First-principles data

compound & symmetry & case & method & remark & result & lab value \\
\hline
tetragonal NiCo3Fe4 & I4/mmm & on the lattice of Fe4Co3Pt & DFT-PBEsol & - & electronic DOS in a window of about ±0.2 eV centered on the Fermi energy 0.948 states/eV per atom; degree of spin polarisation around E_F -68.98 %; highest spin moment of any atom 2.724 μB; E_MAE (easy axis > 0) 0.140 meV/atom; magnetocrystalline anisotropy energy density (positive for an easy axis) 1.922 MJ/m³; μ_orb of the most magnetic element 0.064 μB & - \\
monoclinic Sn2K2O5 & C2/m & - & MACE-MPA-0 (machine-learned potential) & - & volume 19.0 Å^3/atom & - \\
tetragonal RuCaBa2Se6 & I4/m & -2.4% biaxial strain in the (001) plane & DFT-PBEsol & - & net magnetization 0.00 μ_B/atom & - \\
36H-silicon carbide & P3m1 & +3% uniaxial strain along [0001] & DFT-HSE06 & - & calculated direct gap E_g,dir 3.919 eV; total energy per atom referenced to zero strain 15.74 meV/atom; uniaxial stress (tension positive) 16.06 GPa & unstrained SiC (cubic, F-43m): smallest direct gap 6.0 eV (300 K) \\
MoPt4Ni4 & I4/mmm & - & PET-OMat-S (machine-learned potential) & - & K_0 218 GPa & - \\
monoclinic Ni2PdHfSi4 & Pm & - & DFT-r2SCAN & - & electronic DOS in a window of about ±0.2 eV centered on the Fermi energy 0.415 states/eV per atom & - \\
HfVW2O10 & Cm & - & DFT-r2SCAN & - & volume 13.3 Å^3/atom & - \\
monoclinic Ag2B2S2TeSe & C2 & - & AM05 & doubtful: it includes the strain energy of another functional's geometry & enthalpy of formation -0.06 eV atom⁻¹ & - \\
tetragonal Zn2SSe & I4_1/amd & - & DFT-r2SCAN & - & volume 17.5 Å^3/atom & - \\
tetragonal BaSrTi2O6 (BST50) & P4mm & - & WC & - & calculated direct gap E_g,dir 2.207 eV & BaSrTi2O6 (alloy, Pm-3m): smallest direct gap 3.96 eV (film, optical transmittance) \\
rhombohedral Ge3Bi2Te6 & R3m & at 4 GPa & optPBE-vdW & - & electronic DOS in a window of about ±0.4 eV centered on the Fermi energy 0.283 states/eV per atom & - \\
trigonal Bi2ZrTi3P2 & P3m1 & - & PET-OMat-S (machine-learned potential) & - & Hill shear modulus 54.26 GPa; Young's modulus (Voigt–Reuss–Hill average) 138.2 GPa; single-crystal elastic constant C11 151.1 GPa; single-crystal elastic constant C12 66.78 GPa; single-crystal elastic constant C13 79.27 GPa; single-crystal elastic constant C33 165.9 GPa & - \\
In3AlP2Sb2 & Cm & - & DFT-PBEsol & doubtful: the gap is so narrow that the bands may be crossed or inverted & calculated direct gap E_g,dir 0.117 eV & - \\
KNdO2 & R-3m & - & SevenNet-l3i5 (machine-learned potential) & - & volume 18.2 Å^3/atom & - \\
monoclinic Ga3B5N6Sb2 & Pm & at 5 GPa & DFT-PBEsol & - & electronic DOS in a window of about ±0.4 eV centered on the Fermi energy 0.140 states/eV per atom & - \\
rhombohedral Mo2V3Al2 & R-3m & - & MACE-MPA-0 (machine-learned potential) & without LO-TO splitting & maximum zone-center phonon frequency (no LO-TO splitting) 346 cm⁻¹ & - \\
cubic CoBa4 & Pm-3m & - & PBEsol+DMFT & - & largest long-lived d-shell local moment in the paramagnetic state 0.658 μB; maximum instantaneous local moment of a d shell 1.261 μB; QP mass enhancement 1.518 & - \\
orthorhombic AlIn2PAs2 & Imm2 & - & DFT-PBEsol & - & transverse acoustic velocity v_T in polycrystalline form 2.577 km s⁻¹; Debye temperature from elastic constants 291.3 K; reciprocal of the direction-averaged inverse hole effective mass 0.106 m_e & - \\
tetragonal TiSiO4 (titanium orthosilicate) & I4_1/a & +3% uniaxial strain along [110] & revTPSS & doubtful & electron band mass 3.59 m_e & - \\
HfZr4Zn5 & P4/mmm & +1.6% uniaxial strain along [100], other dimensions held & DFT-PBEsol & - & calculated VBM–CBM gap 0.00 eV & - \\
TaIrCo4 & F-43m & +1.5% biaxial strain in the (001) plane & DFT-PBEsol & doubtful & E_MAE (easy axis > 0) 0.055 meV/atom; magnetocrystalline anisotropy energy density (positive for an easy axis) 0.735 MJ/m³ & - \\
tetragonal In4Nb2Ca & I4/mmm & - & DFT-r2SCAN & - & K_0 92 GPa & - \\
trigonal Ag2CaSe2 & P-3m1 & - & vdW-DF3-opt1 & doubtful: it includes the strain energy of another functional's geometry & enthalpy of formation -0.85 eV atom⁻¹ & - \\
tetragonal ZnCdSe2 & P4/mmm & - & DFT-r2SCAN & - & volume 21.0 Å^3/atom & - \\